Computed values

cubic double perovskite barium magnesium rhenium oxide
functional: HSE06
computed minimum direct energy gap: 1.28 eV

Au2CaF12 [P-4m2]
functional: GW (G₀W₀@r2SCAN)
computed minimum direct energy gap: 5.59 eV
quasiparticle renormalization factor Z at the VBM: 0.74
Z factor at the conduction band edge: 0.78
computed fundamental gap including spin–orbit effects: 5.50 eV
computed smallest direct gap including spin–orbit coupling (SOC): 5.59 eV

CsKMg2As2 [P4mm]
functional: HSE06
computed minimum direct energy gap: 1.90 eV
computed fundamental gap including spin–orbit effects: 1.71 eV

FrAtBr2 [R-3m]
functional: HSE06
computed minimum direct energy gap: 3.01 eV
computed fundamental gap including spin–orbit effects: 2.19 eV
computed smallest direct gap including spin–orbit coupling (SOC): 2.57 eV

IrO4Ta [I41md]
functional: HSE06
computed minimum direct energy gap: 2.52 eV
computed fundamental gap including spin–orbit effects: 2.35 eV
computed smallest direct gap including spin–orbit coupling (SOC): 2.35 eV

Al2Mg2Se5 [P-3m1]
functional: HSE06
computed minimum direct energy gap: 2.14 eV
computed fundamental gap including spin–orbit effects: 2.00 eV
computed smallest direct gap including spin–orbit coupling (SOC): 2.00 eV

BrRhTe2 [C2/m]
functional: HSE06
computed minimum direct energy gap: 1.25 eV
computed fundamental gap including spin–orbit effects: 0.54 eV
computed smallest direct gap including spin–orbit coupling (SOC): 1.08 eV

Hg2Ta2F11 [C2/c]
functional: r2SCAN
computed minimum direct energy gap: 1.15 eV
computed fundamental gap including spin–orbit effects: 1.17 eV

GaNbO6Sr2 [Fm-3m]
functional: HSE06
computed minimum direct energy gap: 4.86 eV
computed fundamental gap including spin–orbit effects: 4.82 eV
observed: GaNbO6Sr2 (I4/m): band gap = 3.8 eV (powder, diffuse reflectance)

Ge3P3Rb [Pmc21]
functional: r2SCAN+rVV10
computed minimum direct energy gap: 1.74 eV

AgBr5CaTl2 [Cmc21]
functional: HSE06
computed minimum direct energy gap: 3.76 eV
computed fundamental gap including spin–orbit effects: 3.26 eV
computed smallest direct gap including spin–orbit coupling (SOC): 3.53 eV

AmI4 [P-1]
functional: HSE06
computed minimum direct energy gap: 1.34 eV

BeInF3 [Pnma]
functional: HSE06
computed minimum direct energy gap: 3.13 eV
computed fundamental gap including spin–orbit effects: 3.03 eV

BrF2LiPb [Cmcm]
functional: HSE06
computed minimum direct energy gap: 5.17 eV
computed fundamental gap including spin–orbit effects: 4.24 eV
computed smallest direct gap including spin–orbit coupling (SOC): 4.54 eV

Pd2Se3 [Cmcm]
functional: HSE06
computed minimum direct energy gap: 0.96 eV
computed fundamental gap including spin–orbit effects: 0.95 eV

SrPd3O4 [Pm-3n]
functional: HSE06
computed minimum direct energy gap: 0.31 eV
computed fundamental gap including spin–orbit effects: 0.23 eV
computed smallest direct gap including spin–orbit coupling (SOC): 0.23 eV
observed: band gap = 0.22 eV (cubic NaPt3O4-type, ceramic, transport measurements)